Calculated properties

1. AlCoN2Ti4 (P-6m2, No. 187), at 4.5 GPa: LDA computed band gap 0.00 eV
2. BiFe2O6Sb (Cm, No. 8), biaxial ε_∥ = +1%, (100) plane: PBE (remark: doubtful) computed band gap 0.00 eV
3. IrSi2Tb (Immm, No. 71): PBE computed band gap 0.00 eV
4. NaPO3 (R3m), on the lattice of AgPO3: GW (G0W0@PBE) computed band gap 5.74 eV
5. Cs3GaP2 (C2/c, No. 15): WC computed band gap 1.12 eV
6. Ge2Hg3K2S8 (C2, No. 5): LAK computed band gap 2.00 eV; vs expt.: band gap 2.7 eV (monoclinic)
7. ordered InSe0.75S0.25 (R3m, No. 160), biaxial ε_∥ = -2.4%, (0001) plane: HSE06 computed band gap 1.25 eV
8. SnZn5 (R32, No. 155): revPBE computed band gap 0.00 eV
9. AsGaInP (R3m, No. 160): HSE06 computed band gap 0.69 eV
10. YAg2P2 (I4/mmm): r²SCAN computed band gap 0.00 eV
11. yttrium trifluoride (Pm-3m, No. 221): PBE0 computed band gap 10.07 eV
12. HO3PSn, two-dimensional structure: HSE06@PBE computed band gap 5.24 eV
13. I6K5Rb (C2/m, No. 12): PBE+D3(BJ) computed band gap 4.05 eV
14. cadmium(II) chloride (R-3m, No. 166), at the lattice parameters of CdBr2: PBE0@PBE computed band gap 5.46 eV; vs expt.: unstrained CdCl2 (R-3m): band gap 6.4 eV (single crystal, near-normal-incidence reflectance)
15. Bi4GeTe7 (P-3m1, No. 164): HSE06@PBE computed band gap 0.66 eV; vs expt.: band gap 0.17 eV (layered, alternating Bi2Te3 quintuple and GeBi2Te4 septuple layers, PbBi4Te7 type, single crystal, 23 K, ARPES)
16. Co3NiSi8 (R-3m, No. 166), at 5 GPa: PW91 computed band gap 0.00 eV
17. Ge6Si5Sn (P3m1, No. 156): GFN1-xTB (tight binding) computed band gap 0.00 eV
18. HfO8TiZr2 (P-4m2, No. 115), at 16 GPa: optB86b-vdW+U computed band gap 2.78 eV
19. BiKO2 (R-3m, No. 166): PBEsol0 computed band gap 2.45 eV
20. hafnium germanate (Cmmm, No. 65), biaxial ε_∥ = +3%, (001) plane: PBE computed band gap 1.34 eV
21. ordered Ba0.5Sr0.5Al4 (C2/m, No. 12): HSE06 computed band gap 0.00 eV
22. BBa3O7P (P63mc, No. 186), ε_[0001] = +1.5%, uniaxial: r²SCAN computed band gap 3.85 eV
23. GaIn3N6Sc2 (P4mm, No. 99): PBEsol (remark: doubtful: the gap is so narrow that the bands may be crossed or inverted) computed band gap 0.02 eV
24. NbOS (Cmmm, No. 65), at 6 GPa: PBE computed band gap 0.00 eV
25. PtNiSi2 (Pmn21), +1.5% uniaxial strain along [010], other dimensions held: r²SCAN computed band gap 0.00 eV
26. ordered Al0.75Ga0.25Sb (P-43m, No. 215), biaxial ε_∥ = -1%, (001) plane: PBE computed band gap 0.37 eV
27. Ag2NbO6Ta (Fm-3m, No. 225): HSE06@PBE computed band gap 3.38 eV
28. wurtzite Si0.5Ge0.5 (P63mc, No. 186): r²SCAN computed band gap 0.66 eV; vs expt.: Si0.5Ge0.5 (alloy, amorphous): optical gap 1.45 eV (film, hydrogenated a-Si,Ge:H, about 50 at.% Ge, glow discharge, Tauc plot)
29. Al4CuIr2Ni (Cmmm, No. 65), ε_[010] = +2.4%, uniaxial: LDA (VWN) computed band gap 0.00 eV
30. ordered Sn0.1Si0.9 (I-4m2, No. 119): PBE0 computed band gap 1.50 eV
31. magnesium silicon nitride (R3m, No. 160): GW (G0W0@PBE) computed band gap 3.13 eV; vs expt.: MgSiN2 (Pna21): band gap 5.6 eV (X-ray emission and absorption)
32. Al2BrClSe2 (Pmm2, No. 25), biaxial ε_∥ = -1.2%, (001) plane: PBE+D3(BJ) computed band gap 1.08 eV